* intermetallic Co2Ni3Pt5Cu6 [P1, #1]: EAM (force field) shear modulus (Hill average) 51.47 GPa, Young's modulus (Hill average) 140.2 GPa, highest zone-centre vibration of the computed cell 271.6 cm⁻¹, energy of mixing from CoNi4Cu3 and CoPt4Cu3 in the Cm structure -62.90 meV/atom, Poisson's ratio (Hill average) 0.362, longitudinal speed of sound in a polycrystal 4.101 km/s
* RbAlS2 [Ama2], (110) surface, 10.5 Å film: HSE12+SOC ionization energy 6.32 eV
* MoN (molybdenum mononitride) [P31c, #159]: optB88-vdW density of states within about 0.4 eV of the Fermi level 0.389 states/eV per atom
* Ag2NaSbBr6 [R3, #146], Na_Ag[0] (site 2 of 2), 30-atom cell: PBEsol calculated widest gap near the Fermi level 2.056 eV, calculated gap between filled and empty levels 2.056 eV
* intermetallic Ca3Pt4Zn7 [P-1, #2], Cd_Zn (next to 3 Pt and 5 Zn), 1 in 14: r2SCAN+SOC density of states within about 0.4 eV of the Fermi level 0.364 states/eV per atom
* niobium molybdenum vanadium sulfide Nb2MoVS8 [Pmm2, #25]: OFR2 density of states within about 0.4 eV of the Fermi level 0.423 states/eV per atom, spin polarisation near the Fermi level -15.69 %, largest spin moment on one atom 1.142 μB
* Hf3Ru2Pd, (101) film, about 12 Å thick ({310} on the underlying cubic axes), with Os for the outermost Ru: PBEsol+DMFT calculated band gap 0.00 eV
* intermetallic GdCu, (110) film, about 12 Å thick, with In for the outermost Cu: r2SCAN work function 3.09 eV
* intermetallic Ir4Rh (10-11) surface [R-3m, #166], 4.7 Å film: r2SCAN calculated band gap 0.00 eV
* Ca2MgZn3 [P63/mmc], neutral Zn-on-Ca antisite, 36-atom cell: PBEsol density of states within about 0.4 eV of the Fermi level 0.531 states/eV per atom
* TaW2MoSe8 [Cm], Te substituting for Se (site 8 of 8), 6.25% Te: GFN1-xTB (tight binding) (remark: doubtful: the cells may differ in a second way, such as a distortion that only some of them made, so their differences needn't come from the stated change) density of states within about 0.4 eV of the Fermi level 0.276 states/eV per atom
* 4Ha-tantalum diselenide, O_Se (site 3 of 4), 3.12% O: LDA (remark: doubtful: the cells may differ in a second way, such as a distortion that only some of them made, so their differences needn't come from the stated change) density of states within about 0.4 eV of the Fermi level 0.650 states/eV per atom
* Ba2In2O5 (barium indate) [C2/m, #12], Pb_In, 1 in 8: PBEsol substitution energy 1.86 eV
* hafnium tantalum aluminum carbide Hf3TaAl2C2 [P3m1, #156], Y_Hf (site 2 of 3), 1 in 12: PBEsol density of states within about 0.4 eV of the Fermi level 0.370 states/eV per atom
* InAl2B2As5 [R3m], (11-20) surface, 5.7 Å film: HISS ionization energy 5.01 eV
* cubic antiperovskite Ca3GeO: BEEF-vdW volume 21.6 Å³/atom; vs observed: volume 21.14 Å³/atom (diffraction)